Computed values

In experiments on unstrained MgCl2 (R-3m), the band gap is 7.5 eV (estimated from Cl K X-ray emission and absorption spectra). PBEsol+D3(BJ) gives alpha-MgCl2 ([1-100]–[11-20] shear strain: +5.4%) a calculated band gap of 5.42 eV.
DFT-PBEsol gives Sr2InO3Cl [P4/nmm] (on the lattice of Ba2InO3Cl) a lowest zone-center optical phonon frequency (negative if imaginary) of -89.29 cm^-1, a mean clamped-ion dielectric constant of 3.790, an orientationally averaged refractive index in the long-wavelength limit of 1.947 and a Δn (ne − no) of -0.057.